Crystal & Space group & Case & Functional & Volume [Å³/atom] & measured \\
\hline
tetragonal NbHfC2 & P4/mmm, no. 123 & - & DFT-r2SCAN & 12 & - \\
orthorhombic MoNbTaP3 & Amm2, no. 38 & [100] axis strained uniaxially by +2% & DFT-PBEsol & 15 & - \\
LaRh3Ga2 & P6/mmm & -1% biaxial strain in the (0001) plane & MACE-MPA-0 (machine-learned potential) & 18 & - \\
monoclinic Y2Tl2S3O & Pm, no. 6 & - & DFT-r2SCAN & 25 & - \\
tetragonal Hg3PbSeTe3 & P4/mmm, no. 123 & - & PET-OMAD-S (machine-learned potential) & 28 & - \\
HfZrMo2N4 & Pmm2 & +2% biaxial strain in the (001) plane & SevenNet-0 (machine-learned potential) & 11 & - \\
fcc titanium & - & - & DFT (LDA) & 16 & Ti (P63/mmc): volume 17.66 Å³/atom (diffraction) \\
K4AsF & R-3m & - & DFT-PBEsol & 30 & - \\